Calculated properties

Within DFT-PBE, HZO [No. 119] is found to have a static relative permittivity of 14.9. Measurements on Hf0.5Zr0.5O2 (alloy, mixed orthorhombic/tetragonal) find a static permittivity of 36 (298 K, 10 nm ALD film, oxygen-rich (10 s ozone dose), 1 kHz, zero bias, small-signal capacitance).

NbWO5 [No. 107] (under 1.5 GPa) was studied in DFT-PBE, where its mean atomic volume equals 18.4 Å^3/atom.

Within DFT-PBE, 27R-silicon carbide ([1-100] axis strained uniaxially by -0.75%) is found to have an E_strain of 0.870 meV atom⁻¹ and a longitudinal stress in uniaxial tension (+) or compression (−) of -3.486 GPa.

Within PET-OMat-S (machine-learned potential), InGa2P2Sb [No. 119] is found to have a heat of formation of -0.22 eV/atom.

Hf2NbVN4 [No. 12] (+1.6% uniaxial deformation along [010], cell otherwise fixed) was studied in DFT-PBEsol, where its density of electronic states g(E) within roughly 0.2 eV on either side of the Fermi level equals 0.403 states/eV per atom, its spin polarization P close to the Fermi level equals -1.53 %, its maximum site-projected spin moment equals 0.547 μ_B, its E_strain equals 3.935 meV atom⁻¹ and its longitudinal stress in uniaxial tension (+) or compression (−) equals 7.389 GPa.

Within DFT-PBEsol, Zr2TiGeO8 [Cm] (at 5 GPa) is found to have a mean atomic volume of 12.7 Å^3/atom.

Hf3ZrN4 [No. 65] was studied in DFT-PBEsol, where its length of lattice vector a equals 6.374 Å, its length of lattice vector b equals 9.015 Å, its unit cell dimension c equals 3.186 Å, its D_calc equals 12.38 g/cm³, its mean NN distance equals 2.238 Å and its shortest N–X distance (X in the first shell) equals 2.223 Å.

Within DFT (LDA), manganese aluminum boride MAB phase (spin polarization neglected) is found to have a computed VBM–CBM gap of 0.00 eV. As measured, Mn2AlB2 (Cmmm) has a band gap of 0 eV (metallic, no gap).

CdHg2Te3 [No. 156] was studied in DFT-r2SCAN, where its lowest q = 0 optical phonon frequency ν_opt (minus sign if imaginary) equals 19.97 cm^-1.

Within DFT-PBE, aluminum antimonide [No. 59] (biaxially strained by -1.6% in the (100) plane) is found to have a lowest q = 0 optical phonon frequency ν_opt (minus sign if imaginary) of -33.22 cm^-1.

Within DFT-PBEsol, calcite-type zinc carbonate (under 15 GPa) (remark: without LO-TO splitting) is found to have a highest phonon wavenumber at q = 0 (without LO–TO splitting) of 1470 cm^-1. When ZnCO3 (R-3c) at ambient pressure is measured, the highest zone-centre phonon is 1408 cm⁻¹ (powder, Raman).

NaCl-type calcium selenide (under 0.5 GPa) was studied in DFT (LDA), where its computed minimum direct band gap equals 2.892 eV. As measured, CaSe (Fm-3m) at ambient pressure has a smallest direct gap of 4.9 eV.